Calculated properties

1. MgCdZn2O4 (P3m1): HSE06@PBE calculated smallest direct gap 2.040 eV
2. K3Sb2Cl9 (P321), biaxial ε_∥ = -1.5%, (0001) plane: optB88-vdW calculated smallest direct gap 2.632 eV
3. SiO2 (C2), under +3.6% shear between [100] and [010]: PBE calculated smallest direct gap 5.740 eV [expt.: unstrained SiO2 (P42/mnm): optical gap = 8.75 eV (single crystal, 290 K, optical absorption threshold)]
4. SnGe5N8 (R-3m), under 4 GPa: HSE06@PBE calculated smallest direct gap 2.955 eV
5. MgO: PBE calculated smallest direct gap 4.490 eV [expt.: band gap = 7.7 eV (direct, optical)]
6. Pb3S2Se (Immm): r2SCAN calculated smallest direct gap 0.538 eV
7. ScYO3 (P3m1): PBEsol calculated smallest direct gap 4.026 eV
8. α-GeTe, biaxial ε_∥ = +1.5%, (0001) plane: HSE06@PBE calculated smallest direct gap 0.736 eV